Compound & Symmetry & Method & Calculated electronic band gap [eV] & experiment \\
\hline
CdCl2 & P-3m1 & HSE06+D3 & 5.0 & CdCl2 (R-3m): band gap = 6.4 eV (single crystal, near-normal-incidence reflectance) \\
cubic RuTe₂ & - & HSE06 hybrid DFT & 0.7 & band gap = 0.39 eV (single crystal, optical absorption) \\
CsAgTe & Pmma & r2SCAN+rVV10 & 1.8 & - \\
ZrTi5O12 & Cm & HSE06 hybrid DFT & 3.8 & - \\
ilmenite NaSbO₃ & - & G0W0 with spin-orbit coupling & 5.7 & band gap = 3.6 eV (ilmenite) \\
triclinic SbAs₂I₉ & P1, no. 1 & r2SCAN+rVV10 & 2.1 & - \\
orthorhombic Ge₃Ru₂O₁₀ & Cmmm, no. 65 & r2SCAN meta-GGA & 0.0 & - \\
orthorhombic Zr₃(CN₂)N₃ & Pmmm, no. 47 & r2SCAN meta-GGA & 0.0 & - \\
orthorhombic Sn₁₂Ge₃IrO₃₁F & Fmm2, no. 42 & HSE06 hybrid DFT & 1.1 & - \\
orthorhombic La₂GdHfO₅N & Cmc2₁, no. 36 & HSE06 hybrid DFT & 3.6 & - \\
trigonal Mg₆Ir₂O₉ & P3̄1m, no. 162 & r2SCAN meta-GGA & 2.3 & - \\
rhombohedral Ca₄Al₆O₁₂(O₂) & R3m, no. 160 & HSE06 hybrid DFT & 5.2 & - \\
Cu12Cd6Sn5MoTe18Se5Br & P1 & HSE06 hybrid DFT & 0.5 & - \\
hexagonal SrNi₂In₃ & P6/mmm, no. 191 & r2SCAN meta-GGA & 0.0 & - \\
Ba2LuInTe5 & Cmc21 & HSE06 hybrid DFT & 1.4 & - \\
Ba23HgSb8(BO3)8 & P3m1 & HSEsol & 1.3 & - \\